Calculated properties

According to optB88-vdW, NiCoMn2Y2Ge4 in C222, No. 21 has an average DOS within approximately ±0.2 eV of the Fermi level of 0.864 states/eV per atom, a spin polarization near E_F of -6.44 % and a highest spin moment of any atom of 2.794 Bohr magnetons. At the Stillinger-Weber (force field) level, CdHgZn2Se4 in P3m1 shows a wavenumber of the lowest-lying optical phonon at the Brillouin zone centre (negative if imaginary) of 41.19 cm^-1. At the r2SCAN meta-GGA level, VHfSi2C4 in P3m1, No. 156 shows a wavenumber of the lowest-lying optical phonon at the Brillouin zone centre (negative if imaginary) of 70.80 cm^-1. At the r2SCAN meta-GGA level, InK2RbCl4 in P2/m, No. 10 (+1.5% biaxial strain in the (001) plane, other dimensions held) shows a wavenumber of the lowest-lying optical phonon at the Brillouin zone centre (negative if imaginary) of 10.14 cm^-1, a mean electronic dielectric constant ε_∞ of 2.684 and a long-wavelength refractive index n_∞ averaged over polarisation directions of 1.638. According to r²SCAN+D3(BJ), BaSeSO6 in R3, No. 146 has a calculated energy gap of 4.17 eV. According to r2SCAN meta-GGA, Ni4Fe in Immm, No. 71 has a magnetic moment of 1.16 μB/atom. Measurements on Ni4Fe (fcc, Fm-3m) find a saturation moment per atom of 1 μB (0 K). At the r2SCAN meta-GGA level, L12 AlNi3 (+0.8% biaxial strain in the (001) plane) shows a cell volume per atom of 11.0 Å³ per atom. At the B3LYP+SOC level, BaN6 in Fddd, No. 70 shows a cell volume per atom of 18.2 Å³ per atom. At the r2SCAN meta-GGA level, CsBaBr3 in R-3c shows a heat of formation of -2.41 eV atom⁻¹. According to GGA-PBEsol, Rb3NbO4 in I4/mmm has a heat of formation of -1.63 eV atom⁻¹. According to GGA-PBEsol, monoclinic Ga2S3 in Cc, No. 9 (+1.2% biaxial strain in the (001) plane) has a cell volume per atom of 21.8 Å³ per atom. Experimentally, unstrained Ga2S3 (Cc) has a volume of 21.34 Å³/atom (294 K, diffraction). According to HSE06 hybrid DFT, zinc-blende BeSe (-1.6% biaxial strain in the (110) plane) has a calculated minimum vertical band gap of 5.412 eV. Experimentally, unstrained BeSe (zincblende, F-43m) has a smallest direct gap of 5.5 eV (direct gap at zone centre). According to r2SCAN meta-GGA, SnAuMn3Mg in R3m, No. 160 (remark: not the ground state; doubtful: a missing or small moment may come from starting with too little spin, or none) has a heat of formation of 0.49 eV atom⁻¹. According to GGA-PBEsol, Zn4CdS4Se in Imm2, No. 44 has an electron band mass of 0.14 m_e. According to r²SCAN+SOC, BiSnInAu3 in R3, No. 146 (remark: doubtful: it includes the strain energy of another functional's geometry) has a heat of formation of -0.02 eV atom⁻¹. According to r²SCANh, AgYNa2Br6 in R3, No. 146 has a calculated energy gap of 4.55 eV. At the HISS level, ZnNiY2 in Amm2, No. 38 (remark: without LO-TO splitting) shows a highest phonon wavenumber at q = 0 (without LO–TO splitting) of 195 cm^-1. According to HSE06 hybrid DFT, CaCuGaAl2 in I4mm has an average DOS within approximately ±0.2 eV of the Fermi level of 0.323 states/eV per atom. According to GGA-PBEsol, SnBaF6 in R-3m, No. 166 (+2% uniaxial strain along [11-20], other dimensions held) has a static ε_r of 12.0. According to DFT-LDA, Cu3Au-type Pt3Mn has a cell volume per atom of 14.2 Å³ per atom. As measured, it has a volume of 14.80 Å³/atom (diffraction). According to r²SCAN+SOC, Cu3AsS4 in P-43m, No. 215 (+3% biaxial strain in the (111) plane) has an average DOS within approximately ±0.2 eV of the Fermi level of 0.368 states/eV per atom, an E_strained − E_unstrained of 14.13 meV atom⁻¹ and a mean in-plane stress (negative in compression) of 3.842 GPa. At the Stillinger-Weber (force field) level, Cd2Zn3Se3Te2 in R3m (-0.5% biaxial strain in the (11-20) plane) shows an E_strained − E_unstrained of 0.440 meV atom⁻¹ and a mean in-plane stress (negative in compression) of -0.520 GPa. According to GGA-PBEsol, SnCd3Se4 in I-42m, No. 121 has a cell volume per atom of 30.2 Å³ per atom. According to HSE06 hybrid DFT, Pb4GeTe5 in Immm, No. 71 has a crystallographic density D_x of 7.747 g/cm³, a mean nearest-neighbour (NN) spacing of 3.158 Å, a cell length a of 4.517 Å, a b of 6.422 Å, a lattice parameter c of 22.75 Å and a mean distance between the germanium site and the 6 closest atoms of 3.099 Å.